Calculations on hexagonal Lu3NiGa5 (P-62m) (ε_[0001] = +1%, uniaxial) with MACE-MPA-0 (machine-learned potential) yield a V/N of 18.5 Å³/atom.
Calculations on rhombohedral GeSi9 (R3m) (ε_[1-100] = -2%, uniaxial) with Tersoff (force field) yield a V/N of 20.1 Å³/atom.
With PBE+U, we obtain for tetragonal Tb2Zn2MnO7 (P-42_1m) a V/N of 13.1 Å³/atom.
Calculations on tetragonal Pb2AlNbO6 (P4/mmm) (-1% (001) biaxial strain) with DFT (PBEsol) yield a V/N of 12.0 Å³/atom.
Calculations on orthorhombic TiVN2 (Pmm2) (+2% (010) biaxial strain) with DFT (r2SCAN) yield a V/N of 9.4 Å³/atom.
Calculations on orthorhombic TiGe3O8 (Pmmm) with DFT (PBE) yield a V/N of 10.0 Å³/atom.
With WC, we obtain for hexagonal SnGa (P6_3mc) a V/N of 27.7 Å³/atom.
With vdW-DF-C09, we obtain for hexagonal cadmium(II) selenide a V/N of 28.0 Å³/atom. In experiments on it, the volume is 28.05 Å³/atom (diffraction).
With PET-OMat-S (machine-learned potential), we obtain for trigonal HfTi2CN2 (P-3m1) a V/N of 10.6 Å³/atom.
Calculations on GeHf3O8 (P3) with DFT (PBEsol) yield a V/N of 26.6 Å³/atom.
Calculations on hexagonal Ta2Al3C4 (P6_3/mmc) with DFT (r2SCAN) yield a V/N of 11.1 Å³/atom.
Calculations on WCu (P4/nmm) (-0.8% biaxial strain in the (100) plane) with PET-MAD-S 1.6 (machine-learned potential) yield a V/N of 14.0 Å³/atom.
Calculations on hexagonal WMo3S8 (P-6m2) (+2% (0001) biaxial strain) with PBE+D3(BJ) yield a V/N of 17.9 Å³/atom.
Calculations on trigonal Co2Ag2AlAs (P3m1) (ε_[0001] = +3%, uniaxial) with DFT (PBE) yield a V/N of 15.6 Å³/atom.
Calculations on beta-Si3N4 (P63/m) (at 20 GPa) with GFN1-xTB (tight binding) yield a V/N of 10.4 Å³/atom. In experiments on Si3N4 (P63/m) at ambient pressure, the volume is 10.40 Å³/atom (295 K, diffraction).
Calculations on hexagonal AlZr (P-6m2) with DFT (PBEsol) yield a V/N of 19.4 Å³/atom.
With DFT (r2SCAN), we obtain for tetragonal GeSb2Se2Te2 (I-4m2) (under 4 GPa pressure) a V/N of 26.6 Å³/atom.
With MACE-MPA-0 (machine-learned potential), we obtain for Ga2SiO5 (Pnma) (-3% biaxial strain in the (010) plane) a V/N of 11.2 Å³/atom.
Calculations on orthorhombic WTa3N2 (Imm2) with LAK yield a V/N of 13.2 Å³/atom.
With SevenNet-0 (machine-learned potential), we obtain for SiGe (Imm2) a V/N of 21.8 Å³/atom.
Calculations on tetragonal MgLaYO4 (I4mm) with DFT (LDA) yield a V/N of 12.3 Å³/atom.
Calculations on rhombohedral copper indium selenide (R3m) with DFT (PBE) yield a V/N of 25.4 Å³/atom. In the lab, CuInSe2 (I-42d) shows a volume of 24.24 Å³/atom (diffraction).
Calculations on rhombohedral distrontium nitride (R-3m) (ε_[0001] = +0.8%, uniaxial) with PW91 yield a V/N of 30.1 Å³/atom.
With DFT (LDA), we obtain for orthorhombic Cd2SnZnO4 (Amm2) (under 8 GPa pressure) a V/N of 12.4 Å³/atom.
With DFT (PBE), we obtain for monoclinic WVO4 (P2_1/c) (-1.6% (010) biaxial strain) a V/N of 10.9 Å³/atom.
With DFT (PBE), we obtain for SnAl2HfO6 (P4/mmm) a V/N of 10.3 Å³/atom.
Calculations on tetragonal Pb2HgSeTe2 (I4mm) with DFT (r2SCAN) yield a V/N of 31.5 Å³/atom.
With PBE+U, we obtain for orthorhombic Gd2Ni3Si5 (Ibam) a V/N of 15.3 Å³/atom.
With DFT (PBEsol), we obtain for Ir3Al4 (C2/m) a V/N of 16.8 Å³/atom.
Calculations on orthorhombic InB4Ge (Pmmm) with DFT (PBE) yield a V/N of 11.2 Å³/atom.
With PET-OMAD-S+D3(BJ) (machine-learned potential), we obtain for CdCl2-type magnesium dichloride a V/N of 21.0 Å³/atom. Experiment gives it a volume of 21.88 Å³/atom (diffraction).
With PET-OMat-S (machine-learned potential), we obtain for orthorhombic GeSc2Te4 (Cmme) a V/N of 29.5 Å³/atom.